ordered In0.5Ga0.5P0.5As0.5 in R3m by MACE-MPA-0 (machine-learned potential) -> average volume per atom 25.3 Å³ per atom
La2TiFeO6 in Amm2 by GGA-PBE -> average volume per atom 20.3 Å³ per atom
ordered Hf0.5Zr0.25Ti0.25O2 in C222, [001] axis strained uniaxially by +1.6% by PET-OMAD-S (machine-learned potential) -> average volume per atom 13.3 Å³ per atom
lead bismuth niobium oxide (Pb2BiNbO6) in Amm2 by r²SCAN -> average volume per atom 17.0 Å³ per atom
Ga2AlAs2Sb in Imm2, -0.75% uniaxial strain along [100] by r²SCAN -> average volume per atom 24.7 Å³ per atom
titanium orthosilicate (TiSiO4) in Cmmm, +1.5% isotropic strain within the (001) plane by GGA-PBEsol -> average volume per atom 9.3 Å³ per atom
copper dialuminide (CuAl2) in P-3m1 by SevenNet-0 (machine-learned potential) -> average volume per atom 14.6 Å³ per atom; vs experimental value: CuAl2 (I4/mcm): volume = 14.96 Å³/atom (diffraction)
intermetallic AgZn3 in P-6m2 by r²SCAN -> average volume per atom 15.0 Å³ per atom
GeSi2O6 in C2, [001] axis strained uniaxially by +2% by PET-OMAD-S (machine-learned potential) -> average volume per atom 13.3 Å³ per atom
NaSnN in P63mc by SevenNet-0 (machine-learned potential) -> average volume per atom 18.0 Å³ per atom; vs experimental value: volume = 17.44 Å³/atom (220 K, diffraction)
InAlP2 in Cm by GFN1-xTB (tight binding) -> average volume per atom 23.8 Å³ per atom
intermetallic YCu4Al8 in I4/mmm, -1.5% isotropic strain within the (001) plane by GGA-PBEsol -> average volume per atom 14.6 Å³ per atom
PbAl2SnO6 in P4/mmm, at 1.5 GPa by GGA-PBEsol -> average volume per atom 10.3 Å³ per atom
Fe2SbTe in P-6m2, [0001] axis strained uniaxially by -0.8% by GGA-PBEsol -> average volume per atom 16.8 Å³ per atom
β-AlGaO3, +1.5% isotropic strain within the (001) plane by SevenNet-l3i5 (machine-learned potential) -> average volume per atom 10.6 Å³ per atom
Ta3CN2 in C2/m, [100] axis strained uniaxially by +1% by GGA-PBEsol -> average volume per atom 10.7 Å³ per atom
LuCuSSe in I41md by PET-MAD-S 1.6 (machine-learned potential) -> average volume per atom 20.1 Å³ per atom
lanthanum cadmium indium carbide (La6CdInC2) in P4/mmm, +0.8% isotropic strain within the (110) plane by GGA-PBEsol -> average volume per atom 27.8 Å³ per atom
ordered WS0.75Se1.25 in P3m1, P3m1-ordered, unlike-pair fraction 10% by PBE+D3(BJ) -> average volume per atom 18.9 Å³ per atom
ordered Zn0.5Cd0.5Al2Se4 in C2 by PET-OMat-S+D3(BJ) (machine-learned potential) -> average volume per atom 24.4 Å³ per atom
SnSi2O6 in C2, +0.8% biaxial strain in the (001) plane by rigid-ion Morse (force field) -> average volume per atom 15.0 Å³ per atom
lanthanum ytterbium aluminum oxide (LaYbAl2O6) in P-3m1, pressure: 10 GPa by CHGNet 0.3.0+D3(BJ) (machine-learned potential) -> average volume per atom 11.8 Å³ per atom
ScBa2SbO6 in P4/mmm by GGA-PBEsol -> average volume per atom 13.8 Å³ per atom
NbPI in P-6m2 by PBE+D3(BJ) -> average volume per atom 21.4 Å³ per atom
intermetallic RuRh2CoAl4 in P4mm, -2.25% isotropic strain within the (001) plane by r²SCAN -> average volume per atom 12.4 Å³ per atom
HfTiO4 in I-4m2, +1% uniaxial strain along [001] by GGA-PBEsol -> average volume per atom 12.6 Å³ per atom
Sn2GePb in I212121 by revPBE -> average volume per atom 36.6 Å³ per atom
intermetallic Na6ZnSn2 in C2/m by GGA-PBEsol -> average volume per atom 27.5 Å³ per atom; vs experimental value: volume = 28.26 Å³/atom (293 K, diffraction)
cubic calcium stannate by revTPSS -> average volume per atom 13.4 Å³ per atom; vs experimental value: volume = 10.97 Å³/atom (diffraction)
AuAg2 in P-3m1 by GGA-PBEsol -> average volume per atom 16.7 Å³ per atom
rhombohedral germanium telluride by GGA-PBEsol -> average volume per atom 26.2 Å³ per atom; vs experimental value: GeTe (Fm-3m): volume = 27.27 Å³/atom (diffraction)
hafnium niobium nitride (HfNbN2) in P-6m2 by GGA-PBE -> average volume per atom 11.2 Å³ per atom